First-principles data

HSE gives CaRh3InGe (#187) a volume of 18.6 Å³ per atom.
GGA-PBEsol gives Ca2MgSe3 (Cc) a volume of 31.4 Å³ per atom.
SG4 predicts that barium thioaluminate (#97) has a volume of 24.6 Å³ per atom.
GGA-PBEsol predicts that Ga2AsSb (#8) (ε_[100] = +3%, uniaxial) has a volume of 26.0 Å³ per atom.
PET-OMAD-S (machine-learned potential) gives W2FeB2 (#71) a volume of 10.1 Å³ per atom.
When Al2O3 (R-3c) at ambient pressure is measured, the volume is 8.50 Å³/atom (diffraction). AM05 gives Al2O3 (P63/mmc) (at 12 GPa) a volume of 8.7 Å³ per atom.
BEEF-vdW gives MoCu2 (P6/mmm) a volume of 13.4 Å³ per atom.
GGA-PBEsol gives MoRh2Zn (#47) a volume of 13.8 Å³ per atom.
GGA-PBEsol predicts that V5Cu (#10) has a volume of 12.7 Å³ per atom.
GGA-PBEsol predicts that PbGe5SiC (#25) has a volume of 20.9 Å³ per atom.
PET-MAD-S 1.6 (machine-learned potential) predicts that Si2CN4 (#41) (ε_[100] = +1.2%, uniaxial) has a volume of 13.3 Å³ per atom.
HSE gives WPtHg (#129) a volume of 17.4 Å³ per atom.